Calculated properties

| Crystal | Space group | System | Method | Remark | Calculated band gap [eV] | lab value |
|---|---|---|---|---|---|---|
| TiTa | P3m1 | - | DFT-PBE | - | 0.00 | - |
| ordered LiCl0.75Br0.25 | C2/m, No. 12 | - | GW (G0W0@PBE) | - | 8.09 | - |
| ZrS2 | - | sheet, -1% biaxial strain in its plane | PBE0@PBE | - | 2.61 | - |
| ZrTi2Cr2N5 | R3m, No. 160 | - | DFT-PBE | - | 0.00 | - |
| InGa2Al3N6 | Pm, No. 6 | - | HSE06@PBE | - | 3.08 | - |
| TaRuCo2 | P4/mmm, No. 123 | [110], [001] shear strain component = +1.8% | DFT-PBE | - | 0.00 | - |
| fcc wolfram | - | - | WC | - | 0.00 | W (Im-3m): band gap 0 eV (a metal, no gap) |
| Mg4As2O9 | P-3, No. 147 | - | DFT-PBE | - | 1.50 | - |
| SrHfO3 (strontium hafnium oxide) | R3m, No. 160 | at a pressure of 10 GPa | HSEsol | - | 5.29 | SrHfO3 (cubic perovskite, Pm-3m) at ambient pressure: band gap 6.1 eV |
| AuSrH3 | Pm-3m, No. 221 | - | rVV10 | - | 0.00 | - |
| W3VO8 | Cmmm | - | DFT-PBE | doubtful | 0.00 | - |
| ZrNF | F-43m | - | GW (G0W0@PBE) | - | 4.44 | - |
| SnPtS4 | - | sheet, uniaxially strained by +3% along a shortest lattice vector, transverse dimensions unchanged | DFT (r2SCAN) | - | 1.55 | - |
| Sn4Hf3GeN8 | Pm, No. 6 | biaxially strained by -0.5% in the (100) plane | DFT-PBE | - | 1.29 | - |
| InGa2As3 | Imm2, No. 44 | biaxially strained by +0.5% in the (010) plane | DFT-PBEsol | doubtful: the gap is so narrow that the bands may be crossed or inverted | 0.02 | - |
| ZrSSe | - | sheet, +1% equibiaxial in-plane strain | hybrid DFT (HSE06) | - | 1.48 | - |
| PtNi6CuAl8 | Pmmm, No. 47 | -1.5% uniaxial strain parallel to [001] | DFT-PBE | - | 0.00 | - |
| CdMg3S3Te | P3m1 | -1% biaxial strain in the (0001) plane | WC | - | 0.81 | - |
| NaLi2F3 | P2/m, No. 10 | - | PBE+D4 | - | 7.58 | - |
| LaNbO4 (lanthanum orthoniobate) | P-4m2, No. 115 | - | HSE06@PBE | - | 3.43 | LaNbO4 (monoclinic fergusonite, C2/c): band gap 4.35 eV (powder, UV-vis diffuse reflectance) |
| Mo2N (dimolybdenum nitride) | R-3m, No. 166 | - | PW91 | - | 0.00 | Mo2N (phase not stated): band gap 0 eV (a metal, no gap) |
| Ag2Se (silver(I) selenide) | Pn-3m, No. 224 | - | DFT-PBE | - | 1.24 | Ag2Se (β, orthorhombic, P212121): band gap 0.15 eV (bulk) |
| V2O5 (vanadia) | Pbam, No. 55 | - | PBE0 | - | 3.13 | V2O5 (Pmmn): band gap 2.17 eV (n-type, bulk oxide) |
| GaP (gallium(III) phosphide) | R-3m, No. 166 | - | DFT (r2SCAN) | - | 1.04 | GaP (F-43m): band gap 2.27 eV |
| CdZnGe2O6 | R3, No. 146 | lattice fixed to that of CdZnSn2O6 | DFT-PBEsol | - | 0.87 | - |
| GeSnSTe | P4/mmm, No. 123 | at a pressure of 2 GPa | vdW-DF-C09 | - | 0.00 | - |
| 6H-cadmium(II) iodide | P-3m1, No. 164 | biaxially strained by +3% in the (0001) plane | HSE06@PBE | - | 2.95 | unstrained CdI2 (phase not stated): band gap 3.5 eV |
| Y2TaNbO8 | C2 | -1% biaxial strain in the (001) plane | DFT-PBEsol | - | 3.62 | - |
| AlB3N4 | P-6m2 | - | PBEsol+D3 | - | 2.30 | - |
| beta-gallium(II) selenide | - | - | HSE06@PBE | - | 1.60 | band gap 2.0 eV |
| PdNiGeSi | P2_1/m, No. 11 | biaxially strained by +4.5% in the (001) plane | optB88-vdW | - | 0.00 | - |
| ZrO2 (zirconium oxide) | P4_2/nmc, No. 137 | biaxially strained by +1.5% in the (001) plane | PBE0@PBE | - | 6.48 | unstrained ZrO2 (tetragonal, P42/nmc): band gap 5.8 eV |